Computed values

DFT-PBE run on ScCu2InO4 [P-3m1] finished: cell volume per atom = 13.7 Å3/atom
DFT-PBEsol run on Ni3Pd3Sn2 [Pmm2, orthorhombic] finished: cell volume per atom = 14.2 Å3/atom
r²SCAN+D3(BJ) run on O2SnZn [P4mm, tetragonal], at 2 gigapascals finished: cell volume per atom = 15.6 Å3/atom
MACE-MPA-0 (machine-learned potential) run on Cu2CN2 [I4/mmm], -2.25% biaxial strain in the (100) plane finished: cell volume per atom = 12.2 Å3/atom
DFT-PBE run on Zr2GeSiO8 [I-4], +1% biaxial strain in the (100) plane finished: cell volume per atom = 10.5 Å3/atom
DFT-PBEsol run on ordered Hg0.5Cd0.5Se [P3m1, trigonal] finished: cell volume per atom = 28.6 Å3/atom
PBE+D3(BJ) run on BiI2SbSe2 [P21/m, monoclinic] finished: cell volume per atom = 31.4 Å3/atom
DFT-PBEsol run on Ag2Al2S3Se [C2, monoclinic], (001) biaxial strain, ε = +3% finished: cell volume per atom = 21.9 Å3/atom
PW91 run on In [Pm-3m, cubic] finished: cell volume per atom = 29.7 Å3/atom; vs experiment: In (I4/mmm): volume = 25.49 Å³/atom (diffraction)
DFT-r2SCAN run on AsNb2O10Sb [Pm, monoclinic] finished: cell volume per atom = 13.0 Å3/atom
DFT-PBEsol run on AgLiNb2O6 [R3] finished: cell volume per atom = 11.4 Å3/atom
PET-OMat-S (machine-learned potential) run on β-Sn [I41/amd, tetragonal], (110) biaxial strain, ε = +1% finished: cell volume per atom = 28.8 Å3/atom; vs experiment: unstrained Sn (I41/amd): volume = 27.06 Å³/atom (298 K, diffraction)
DFT-PBE run on Zn4SSe3 [P4/mmm] finished: cell volume per atom = 18.7 Å3/atom
DFT-PBEsol run on CO8Si2Sn [C2, monoclinic] finished: cell volume per atom = 12.0 Å3/atom
DFT-PBEsol run on CrNbO4 [I-4m2], -0.5% biaxial strain in the (110) plane finished: cell volume per atom = 11.8 Å3/atom
DFT-PBEsol run on NiSbSe4 [P2/m, monoclinic] finished: cell volume per atom = 20.8 Å3/atom
PET-OMAD-S (machine-learned potential) run on ordered GaSb0.25As0.75 [P-43m, cubic] finished: cell volume per atom = 24.1 Å3/atom
DFT-r2SCAN run on inverse perovskite AlCSc3 finished: cell volume per atom = 18.3 Å3/atom
PET-OMat-S (machine-learned potential) run on Cs2MoNaF6 [Fm-3m], +2.4% biaxial strain in the (111) plane finished: cell volume per atom = 19.0 Å3/atom
SevenNet-0 (machine-learned potential) run on NbO6Sr2Zr [P4/mmm, tetragonal], at 4 gigapascals finished: cell volume per atom = 13.9 Å3/atom
DFT-PBE run on nantokite (ClCu), (110) biaxial strain, ε = +0.75% finished: cell volume per atom = 20.1 Å3/atom; vs experiment: unstrained ClCu (F-43m): volume = 19.90 Å³/atom (diffraction)
DFT-PBE run on CoLi2Mn3O8 [R-3m, rhombohedral] finished: cell volume per atom = 9.6 Å3/atom
PET-OMAD-S+D3(BJ) (machine-learned potential) run on B5GaN6 [P-62m, hexagonal] finished: cell volume per atom = 9.4 Å3/atom
DFT-PBEsol run on In2O6SnZn [P-6m2, hexagonal] finished: cell volume per atom = 12.7 Å3/atom
DFT (LDA) run on CaO4SrV [I4mm, tetragonal] finished: cell volume per atom = 11.9 Å3/atom
DFT-r2SCAN run on InAl2P3 [P3m1] finished: cell volume per atom = 22.2 Å3/atom
PET-OMat-S (machine-learned potential) run on ordered Hf0.5Zr0.5S2 [R-3m, rhombohedral] finished: cell volume per atom = 19.3 Å3/atom
DFT-PBE run on ordered Al0.75In0.25P [Amm2, orthorhombic], ε_[100] = +2.25%, uniaxial finished: cell volume per atom = 22.4 Å3/atom
DFT-PBE run on Hf2CoCuSn2 [P3m1] finished: cell volume per atom = 18.9 Å3/atom
SevenNet-l3i5 (machine-learned potential) run on HfO6SnSr2 [P4/mmm, tetragonal] finished: cell volume per atom = 14.0 Å3/atom
SevenNet-l3i5 (machine-learned potential) run on CN4Ti3V2 [R3m, rhombohedral], at 6 gigapascals finished: cell volume per atom = 9.1 Å3/atom
DFT-r2SCAN run on GeNb3 [Pm-3m, cubic] finished: cell volume per atom = 17.1 Å3/atom; vs experiment: GeNb3 (Pm-3n): volume = 17.25 Å³/atom (diffraction)